Co2C (Pnnm) was studied in DFT-r2SCAN, where its lattice constant a equals 4.323 Å, its lattice constant b equals 4.327 Å, its lattice constant c equals 2.860 Å, its density equals 8.064 g/cm³, its mean distance to the nearest neighbour equals 1.886 Å and its shortest distance from C to its first shell of neighbours equals 1.886 Å. Experimentally, it has a = 4.465 Å (powder, on the paper's own axes) and a density of 7.76 g/cm³. C4H12I4N2 (P-1) was studied in PBEsol+D3(BJ) (remark: doubtful), where its electron effective mass equals 1.18 m_e. Within BLYP, 4H-SiC (P63mc) is found to have an electron effective mass of 0.38 m_e. When SiC (P63mc) is measured, the electron mass is 0.36 m_e (4H, 300 K). Within MACE-MPA-0 (machine-learned potential), Mn2PdNiSb2 (R3m) ((0001) plane strained biaxially by -1%) is found to have an energy relative to the unstrained cell of 1.770 meV/atom and a mean in-plane stress, positive in tension of -1.547 GPa. Na2AgTlF6 (R3) ((11-20) plane strained biaxially by -2%) was studied in DFT (LDA) (remark: doubtful), where its hole mass (harmonic mean over directions) equals 9.033 m_e. Within DFT-HSE06, Ba5As2OSe (P4/mmm) (at the lattice parameters of Ba5Sb2OSe) is found to have a calculated band gap of 1.32 eV. Within r2SCAN+rVV10, Hf2VS2Se4 (P-3m1) is found to have a magnetic moment of 0.12 μB/atom. Ba3BiO (Pm-3m) ((111) plane strained biaxially by -1%) was studied in WC, where its density of states within about 0.2 eV of the Fermi level equals 0.466 states/eV per atom, its energy relative to the unstrained cell equals 1.515 meV/atom and its mean in-plane stress, positive in tension equals -0.839 GPa. Within DFT (LDA), CuInSe2 (C2/m) (remark: doubtful: it includes the strain energy of another functional's geometry) is found to have a formation energy of -0.27 eV/atom. In the lab, CuInSe2 (I-42d) shows a formation enthalpy of -200 kJ/mol. AlGaO3 (C2/c) was studied in DFT-HSE06, where its calculated smallest direct gap equals 5.062 eV. In the lab, AlGaO3 (alloy, R-3c) shows a band gap of 6.45 eV (film, XPS energy-loss onset). ScCoGa5 (P4/mmm) was studied in DFT-r2SCAN, where its density equals 6.816 g/cm³, its mean distance to the nearest neighbour equals 2.545 Å, its lattice constant a equals 4.099 Å, its lattice constant c equals 6.560 Å and its mean distance from the Sc site to its 14 nearest neighbours equals 2.931 Å. Within SevenNet-l3i5 (machine-learned potential), V3NbNi2 (P4/mmm) (remark: without LO-TO splitting) is found to have a highest zone-center phonon of 232 cm-1. SiSe2 (P-3m1) ([11-20] axis strained by -3%, remaining dimensions unchanged) was studied in r2SCAN+D3(BJ), where its energy relative to the unstrained cell equals 11.46 meV/atom and its uniaxial stress, positive in tension equals -5.886 GPa. Within r2SCAN+D3(BJ), Br (Cmce) (at 2 GPa) (remark: doubtful) is found to have a hole mass (harmonic mean over directions) of 1.926 m_e. LiZn2ScO4 (I-42m) was studied in DFT-PBEsol, where its hole mass (harmonic mean over directions) equals 2.816 m_e, its shear modulus (Hill average) equals 32.32 GPa, its Young's modulus (Hill average) equals 88.15 GPa, its elastic constant C11 equals 123.9 GPa and its elastic constant C12 equals 98.51 GPa. Sr2TiRuO6 (Fm-3m) was studied in DFT-PBEsol, where its formation energy equals -2.59 eV/atom. Within DFT-PBEsol, Hf2FeNi9 (P4/mmm) (remark: without LO-TO splitting) is found to have a highest zone-center phonon of 277 cm-1. Within GAM, Li2HPS4 (P1) is found to have a volume of 19.8 Å³/atom. Within DFT (LDA), Cr2Ru (Fd-3m) (at a pressure of 1.5 GPa) is found to have a density of states within about 0.2 eV of the Fermi level of 0.768 states/eV per atom. BiSb3As4Se4 (Cm) was studied in rev-vdW-DF2, where its formation energy equals -0.10 eV/atom. Sc6ZrTi (Pmm2) was studied in SOGGA11, where its density of states within about 0.2 eV of the Fermi level equals 1.843 states/eV per atom, its spin polarisation near the Fermi level equals -6.44 % and its largest spin moment on one atom equals 0.363 μB. Co2BC (P-6m2) was studied in DFT-PBEsol, where its volume equals 8.0 Å³/atom. PdIn5 (P4/mmm) was studied in DFT-HSE06, where its bulk modulus equals 48 GPa. TlPbIBr2 (Cmc21) was studied in revTPSS, where its electron effective mass equals 0.43 m_e.